TeSe5 (C2) by r2SCAN+D3(BJ) → energy of formation 0.0 eV/atom
chalcostibite copper antimony disulphide (Pnma) by DFT (PBE) (remark: doubtful: it includes the strain energy of another functional's geometry) → energy of formation -0.2 eV/atom; vs experiment: formation enthalpy -0.3288 eV/atom (powder, 298 K, EMF with a Cu+ solid electrolyte)
Cs1 F4 N4 Rb1 Re2 (C2) by DFT (PBE) (remark: doubtful: it includes the strain energy of another functional's geometry) → energy of formation -1.1 eV/atom
Mo2WO9 (Cmmm) by r2SCAN meta-GGA → energy of formation -2.1 eV/atom
ScInGaN3 (P3m1) by RPBE (remark: doubtful: it includes the strain energy of another functional's geometry) → energy of formation -0.5 eV/atom
Ag1 F2 Li1 (I4̄2d) by r2SCAN meta-GGA (remark: doubtful: it includes the strain energy of another functional's geometry) → energy of formation -2.1 eV/atom
ordered PtS₀.₄Se₁.₆ (C2/m) by MACE-MPA-0 (machine-learned potential) (remark: doubtful: it includes the strain energy of another functional's geometry) → energy of formation -0.3 eV/atom
As2 S3 Y4 (P6̄m2) by DFT-LDA → energy of formation -1.7 eV/atom
Zn4SSeTe2 (Amm2) by PET-OMat-S (machine-learned potential) → energy of formation -0.6 eV/atom
1T-titanium(IV) selenide, ultrathin sheet, number of layers: 1 by PBE+D3(BJ) → energy of formation -1.0 eV/atom
B12 C1 Ge2 (Cm) by DFT (PBE) (remark: doubtful: it includes the strain energy of another functional's geometry) → energy of formation 0.1 eV/atom
Hf3 S5 Se1 (Cm) by PBE+D3(BJ) → energy of formation -1.6 eV/atom
TaS₂ (tantalum disulphide) (R3̄m), ultrathin sheet, number of layers: 1 by PBE+D3(BJ) → energy of formation -1.1 eV/atom
α-PbO2-type GeO2 (Pbcn) by DFT (PBE) (remark: doubtful: it includes the strain energy of another functional's geometry) → energy of formation -1.6 eV/atom; vs experiment: GeO2 (phase not stated): formation enthalpy -138.7 kcal/mol, or -2.005 eV/atom (crystalline)
Al4 Ga1 P3 Sb2 (R3m) by SevenNet-0+D3(BJ) (machine-learned potential) → energy of formation -0.3 eV/atom
In4GaSb5 (I-4m2) by MACE-MPA-0 (machine-learned potential) → energy of formation -0.1 eV/atom
Al2 O8 Sc2 Si1 (Cm) by SevenNet-0 (machine-learned potential) → energy of formation -3.0 eV/atom
Si4 Ta1 Ti1 (F222) by DFT (PBE) → energy of formation -0.5 eV/atom
WTe2 (Pmn21), sheet, 1 layer by PBE+D3(BJ) → energy of formation 0.0 eV/atom
Ni4GeSi3 (Pm) by revTPSS (remark: doubtful: it includes the strain energy of another functional's geometry) → energy of formation -0.5 eV/atom
Ge1 O8 Si2 Sn1 (P2/m) by PBE+D3 → energy of formation -2.0 eV/atom
Mo2 S8 Ta1 W1 (P3m1) by optB88-vdW (remark: doubtful: it includes the strain energy of another functional's geometry) → energy of formation -1.1 eV/atom
Mg4 N8 Si1 Sn3 (R3m) by DFT (PBE) → energy of formation -0.3 eV/atom
Nb1 S4 Se2 W2 (Cm) by PET-OMat-S (machine-learned potential) (remark: doubtful: it includes the strain energy of another functional's geometry) → energy of formation -0.8 eV/atom